Volume, by material and method

### C3H11AlOSi (C2/c)
| source | value | notes |
|---|---|---|
| r2SCAN+rVV10 | 10.07 Å³/atom | calculated |
| measured | 10.78 Å³/atom | diffraction |

### Ca3Be2TiSi2As6O20 (P-3c1)
| source | value | notes |
|---|---|---|
| r²SCAN | 13.5 Å³/atom | calculated |
| measured | 13.45 Å³/atom | diffraction |

### C3H11MnNO8P2 (P-1)
| source | value | notes |
|---|---|---|
| r2SCAN+U+rVV10 | 8.66 Å³/atom | calculated |
| measured | 8.97 Å³/atom | 293 K, diffraction |

### In4GeS4 (Pa-3)
| source | value | notes |
|---|---|---|
| r2SCAN+rVV10 | 25.18 Å³/atom | calculated |
| HSE06 | 26.13 Å³/atom | calculated |
| r2SCANh | 25.71 Å³/atom | calculated |
| HSEsol | 24.92 Å³/atom | calculated |
| r²SCAN | 25.87 Å³/atom | calculated |
| measured | 24.75 Å³/atom | diffraction |